Calculations on Ni₂V₄O₉(101) surface in Cc with r2SCAN yield a γ_surf of 1.3 J/m^2.
Calculations on Ca₃Ni₇C₂ in R3̄m with r2SCAN yield a V/N of 13 Å3/atom.
With r2SCAN, we obtain for MgCdTi₂O₆ in R3 a heat of formation of -2.9 eV per atom.
Calculations on Mn₂FeGa in Imm2 with r2SCAN yield a maximum magnetic moment on an individual atom of 3.33 μB, a magnetisation μ0M of 0.00 T and an absolute spin polarisation at the Fermi level of 0.00 %. In the lab, Mn2FeGa (tetragonal Heusler (D0_22-type), I4/mmm) shows a saturation moment per atom of 0.1775 μB (5 K, magnetometry).
With evGW0, we obtain for Sc₃Al₅O₁₂ in Ia3̄d a calculated band gap of 7.5 eV.
Calculations on CsTa(PO₄)₂(001) surface in C2/m with r²SCAN+rVV10 yield a γ_surf of 0.3 J/m^2.
Calculations on SrPt₄Ge₂ in P4₂/mnm with r2SCAN yield a mass density of 13.54 g/cc, an energy above the convex hull of competing phases of 23 meV/atom, a cohesive energy of the solid of 5.31 eV per atom and a N(EF) of 0.41 per eV per atom.
Calculations on YFe₂Si₂(001) surface in I4/mmm (no spin) with PBEsol yield a WF of 2.3 eV.